First-principles data

When the tetragonal MoO$_{2}$(0 0 1) surface (7.9 Å film) is calculated with PBEsol, the vacuum work function is 4.05 eV. In the lab, MoO2 (monoclinic distorted rutile, P21/c) shows a work function of 5.15 eV (VLEED).

When the AgCu(1 1 0) surface (P4/nmm) (7.9 Å film) is calculated with r2SCAN (remark: doubtful: the k-mesh, or the interpolation on it, may be too coarse), the vacuum work function is 4.35 eV.

We ran LDA on rock-salt PbS (Fm-3m) and found that its atomic volume is 24.9 Å^3/atom. When PbS (Fm-3m) is measured, the volume is 26.15 Å³/atom (diffraction).

We ran PBEsol+D3(BJ) on AuAlGa (F$\bar{4}$3m) and found that its electronic DOS in a window of about ±0.4 eV centered on the Fermi energy is 0.293 states/eV per atom.

We ran LDA on the CrNbO$_{4}$(1 0 0) surface (I$\bar{4}$m2) (7.7 Å film) and found that its IP is 5.05 eV.

When the (110) surface of zinc-blende CdS (F-43m) (10.3 Å film) is calculated with LDA, the electron affinity χ is 4.74 eV. Experimentally, CdS (P63mc) has an electron affinity of 4.6 eV.

When a neutral Au vacancy in AuBeSb (Cmc21) (24-atom cell, from the pure elements) is calculated with MS2 (remark: doubtful: it includes the strain energy of another functional's geometry), the defect formation energy is 0.18 eV.

When Hf$_{3}$ZrNi$_{7}$Ge$_{6}$ (R$\bar{3}$m) is calculated with PBEsol (remark: doubtful: it includes the strain energy of another functional's geometry), the E$_{f}$ is -0.65 eV per atom.

We ran LDA on In4AsPN2 (P-42m) and found that its atomic volume is 20.2 Å^3/atom.

We ran PET-OMat-S (machine-learned potential) on CoAl$_{2}$ (P$\bar{3}$m1) and found that its incompressibility is 116 GPa.

When a neutral Ge vacancy (site 7 of 7) in Ge7C (P3m1) (32-atom cell, C-rich) is calculated with revTPSS (remark: doubtful: it includes the strain energy of another functional's geometry), the defect formation energy is 1.71 eV.

We ran r2SCAN on NaLaHf2O6 (I-42m) (remark: doubtful) and found that its electron effective mass m* is 1.25 m₀.

We ran PBE on a two-dimensional structure of ordered W$_{0.5}$Mo$_{0.5}$Se$_{2}$ (Pmmn) (1 layer) and found that its electron affinity χ is 3.65 eV.

We ran r2SCAN on Hg$_{3}$Zn$_{3}$STe$_{5}$ (P3m1) and found that its E$_{f}$ is -0.35 eV per atom.

When P substituting for Se in pseudocubic CdIn$_{2}$Se$_{4}$ (1 in 16) is calculated with LDA, the net spin magnetization integrated over the cell is 1 μB and the largest on-site spin moment is 0.627 μB.

When Pb$_{3}$ZrTi$_{2}$O$_{9}$ (Pm) is calculated with LDA (remark: doubtful: it includes the strain energy of another functional's geometry), the E$_{f}$ is -2.66 eV per atom.

We ran PBEsol on the hcp Sr(10$\bar{1}$0) surface (7.2 Å film) and found that its vacuum work function is 2.58 eV. Experimentally, Sr (Fm-3m) has a work function of 2.7 eV (photoelectric).

We ran r2SCAN on the MgTiO$_{3}$(0 0 1) surface (C2/m) (17.8 Å film) (remark: doubtful: it includes the strain energy of another functional's geometry) and found that its surface energy is 0.92 J/m2.

When a neutral Ga monovacancy (site 3 of 3) in In$_{4}$Ga$_{3}$AlN$_{8}$ (Cm) (32-atom cell) is calculated with r2SCAN, the net spin magnetization integrated over the cell is 3 μB and the largest on-site spin moment is 0.635 μB.

We ran r2SCAN+rVV10 on neutral antisite W on the Mo sublattice in WMoS$_{2}$Te$_{2}$ (P3m1) (24-atom cell, from the pure elements) (remark: doubtful: it includes the strain energy of another functional's geometry) and found that its defect formation energy is 0.49 eV.

We ran r2SCAN on neutral antisite Si on the Pd sublattice in Co$_{2}$PtPdSi$_{4}$ (Pm) (32-atom cell, from the pure elements) (remark: doubtful: it includes the strain energy of another functional's geometry) and found that its defect formation energy is 2.43 eV.

When the L12 PdAu$_{3}$(1 1 1) surface (4.7 Å film) is calculated with vdW-DF2, the theoretical band gap is 0.00 eV.

We ran optB88-vdW on the GaAl$_{4}$As$_{4}$Sb(11$\bar{2}$0) surface (R3m) (6.2 Å film) and found that its electron affinity χ is 4.85 eV.

When neutral O at an interstitial site in TiHfCN (R3m) (28-atom cell) is calculated with r2SCAN, the maximum change in position of a host atom is 0.305 Å.

When N substituting for O (site 8 of 8) in VS$_{2}$O$_{8}$ (R3) (1 in 24) is calculated with r2SCAN, the net spin magnetization integrated over the cell is 2 μB and the largest on-site spin moment is 0.829 μB.

When the TiIrO$_{4}$(0 1 0) surface (Cmmm) (13.0 Å film) is calculated with PW91, the electronic DOS in a window of about ±0.2 eV centered on the Fermi energy is 0.486 states/eV per atom.

When the orthorhombic IrSi(0 0 1) surface (9.4 Å film) is calculated with PBE, the vacuum work function is 4.64 eV. Measurements on IrSi (Pnma) find a work function of 5.08 eV (photoemission in UHV).

We ran PET-OMat-S (machine-learned potential) on ordered FeSn$_{0.25}$Si$_{0.75}$ (R3) and found that its atomic volume is 12.4 Å^3/atom.

We ran HSE06@PBE on the GaTaO$_{4}$(1 1 0) surface (I4$_{1}$/amd) (9.1 Å film) and found that its electron affinity χ is 3.74 eV.

We ran vdW-DF-C09 on YAl$_{3}$N$_{4}$ (Cm) and found that its atomic volume is 12.3 Å^3/atom.

When Hf$_{3}$MoN$_{2}$ (C2) is calculated with r2SCAN, the atomic volume is 14.7 Å^3/atom.

We ran r2SCAN+rVV10 on BN (Fmm2) and found that its directionally averaged hole effective mass (harmonic mean) is 0.926 m₀.